{"compound": "Ga1 Rh1 Zr1 (10-10)", "space_group": "P-62m, hexagonal", "system": "18.7 Å film", "method": "DFT-PBEsol", "work function [eV]": 4.10}
{"compound": "As1 Ca1 Se3", "space_group": "P1, triclinic", "system": "Si on the As site (Si_As) (site 1 of 2), 1 in 6", "method": "DFT (LDA)", "remark": "doubtful: it includes the strain energy of another functional's geometry", "substitution energy [eV]": 0.43}
{"compound": "β-As2Te3", "space_group": "R-3m", "system": "Lu substituting for Te (3-fold site), 1 in 21", "method": "DFT (LDA)", "calculated widest gap near the Fermi level [eV]": 0.367, "calculated gap between filled and empty levels [eV]": 0.000, "measured": "undoped As2Te3 (amorphous): optical gap = 0.83 eV (298 K, Tauc gap)"}
{"compound": "In2 Li1 Sr3", "space_group": "P2/m, monoclinic", "method": "DFT (r2SCAN)", "elastic Debye temperature [K]": 197.8}
{"compound": "Ba1 Pd2 Sb2", "space_group": "P4/nmm, tetragonal", "method": "r2SCAN-L", "density of states within about 0.2 eV of the Fermi level [states/eV per atom]": 0.539}
{"compound": "Ba2 Mg1 Sn6 (11-20)", "space_group": "P-3m1, trigonal", "system": "6.9 Å film", "method": "v2-sregTM", "density of states within about 0.2 eV of the Fermi level [states/eV per atom]": 0.531}
{"compound": "Al2 Hf3 Nb1", "space_group": "P-3m1, trigonal", "method": "SCAN+rVV10", "remark": "doubtful: it includes the strain energy of another functional's geometry", "formation energy [eV/atom]": -0.30}
{"compound": "ordered In0.4Ga0.6P0.8Sb0.2", "space_group": "P1, triclinic", "system": "neutral In vacancy (V_In) (site 1 of 2), 30-atom cell, from the pure elements", "method": "AM05", "remark": "doubtful: it includes the strain energy of another functional's geometry", "formation energy [eV]": 3.50}
{"compound": "Al5 Sc2 Zr1", "space_group": "I4/mmm, tetragonal", "method": "hybrid DFT (HSE06)", "density of states within about 0.2 eV of the Fermi level [states/eV per atom]": 0.351}
{"compound": "Al1 As3 In2 (100)", "space_group": "C2, monoclinic", "system": "6.3 Å film", "method": "BLYP", "electron affinity [eV]": 4.17}
{"compound": "Sc4Pd2Ag", "space_group": "R-3m", "system": "(0001) surface, 22.2 Å film", "method": "hybrid DFT (HSE06)", "density of states within about 0.2 eV of the Fermi level [states/eV per atom]": 0.676}
{"compound": "ordered Y2Ga0.5Sc0.5N3", "space_group": "C2/m, monoclinic", "method": "DFT-PBEsol", "volume [Å³/atom]": 13.1}
{"compound": "Al1 Cu2 Pt1 (110)", "space_group": "F-43m, cubic", "system": "8.4 Å film", "method": "hybrid DFT (HSE06)", "remark": "doubtful", "density of states within about 0.2 eV of the Fermi level [states/eV per atom]": 0.230}
{"compound": "O4 Pd1 Pt1 Rb2", "space_group": "Pm, monoclinic", "system": "neutral O vacancy (V_O) (site 1 of 2), 32-atom cell, from the pure elements", "method": "AM05", "remark": "doubtful: it includes the strain energy of another functional's geometry", "formation energy [eV]": 2.86}
{"compound": "Se2 Te1", "space_group": "C2, monoclinic", "system": "two-dimensional structure, 3 layers", "method": "HSE06+D3", "electron affinity [eV]": 3.62}
{"compound": "Ni1 Pt1 (001)", "space_group": "I41/amd, tetragonal", "system": "3.8 Å film", "method": "DFT (r2SCAN)", "magnetic moment [μB/atom]": 0.69}
{"compound": "Cs3K2AuAs2", "space_group": "R-3m", "system": "(11-20) surface, 11.9 Å film", "method": "hybrid DFT (HSE06)", "electron affinity [eV]": 1.59}
{"compound": "Al4 Ge2 Rh1 Y1", "space_group": "R-3m, rhombohedral", "system": "neutral Rh antisite on the Ge site (Rh_Ge), 32-atom cell", "method": "DFT (r2SCAN)", "density of states within about 0.4 eV of the Fermi level [states/eV per atom]": 0.293}
{"compound": "Ca2 Rh2 Sb1 (100)", "space_group": "C2/c, monoclinic", "system": "19.2 Å film", "method": "DFT (r2SCAN)", "work function [eV]": 3.33}
{"compound": "Ge1 Ni5", "space_group": "Cmmm, orthorhombic", "method": "DFT (r2SCAN)", "volume [Å³/atom]": 10.9}
{"compound": "Al1 As3 In5 Sb3", "space_group": "Pm, monoclinic", "system": "neutral In antisite on the As site (In_As) (site 1 of 3), 24-atom cell", "method": "DFT (r2SCAN)", "calculated gap between filled and empty levels [eV]": 0.000}
{"compound": "ordered In0.625Ga0.375P", "space_group": "Cm, monoclinic", "system": "Se on the P site (Se_P) (site 5 of 8), 1 in 24", "method": "PET-MAD-S 1.6+D3(BJ) (machine-learned potential)", "substitution energy [eV]": -0.30}
{"compound": "Au6 Sc1 Zr2 (100)", "space_group": "C2/m, monoclinic", "system": "4.3 Å film", "method": "hybrid DFT (HSE06)", "remark": "doubtful: it includes the strain energy of another functional's geometry", "surface energy [J/m2]": 1.72}
{"compound": "Hf5In3", "space_group": "P4/mmm", "system": "(110) surface, 10.9 Å film", "method": "r2SCAN+D3(BJ)", "work function [eV]": 3.98}
{"compound": "As2 Cu1 Yb1", "space_group": "P4/nmm, tetragonal", "method": "DFT (r2SCAN)", "volume [Å³/atom]": 18.5, "measured": "volume = 17.98 Å³/atom (diffraction)"}
{"compound": "Cu3 Pd1 Sn4 Sr2", "space_group": "P-4m2, tetragonal", "system": "neutral Pd antisite on the Sn site (Pd_Sn) (site 2 of 3), 30-atom cell, from the pure elements", "method": "BLYP", "remark": "doubtful: it includes the strain energy of another functional's geometry", "formation energy [eV]": -0.94}
{"compound": "Br2 Cl2 Mg1 Rb2", "space_group": "I4/mmm, tetragonal", "method": "DFT (r2SCAN)", "electron effective mass [m_e]": 0.38}
{"compound": "Al1 Bi1 O3", "space_group": "P4mm, tetragonal", "system": "Ti on the Al site (Ti_Al), 1 in 8", "method": "GAM", "remark": "doubtful: the moment doesn't fit the electron count, so bands are partly filled on this k-mesh", "net spin moment of the cell [μB]": 0.703, "largest spin moment on one atom [μB]": 0.594}
{"compound": "Al1 O5 Sr1 V1", "space_group": "C2/c, monoclinic", "system": "neutral O vacancy (Vac_O) (3-fold site), 32-atom cell", "method": "hybrid DFT (HSE06)", "mean outward shift of the defect site's first shell of neighbours [Å]": 0.481, "largest shift of a host atom [Å]": 0.558}
{"compound": "Ag1 Au3 Sc2 (110)", "space_group": "P4mm, tetragonal", "system": "7.4 Å film", "method": "hybrid DFT (HSE06)", "work function [eV]": 4.12}
{"compound": "Sn3C2Si7", "space_group": "Cm", "method": "PET-OMat-S (machine-learned potential)", "elastic Debye temperature [K]": 325.7}
{"compound": "In1 Pt4 (001)", "space_group": "Imma, orthorhombic", "system": "20.8 Å film", "method": "DFT-PBEsol", "work function [eV]": 4.78}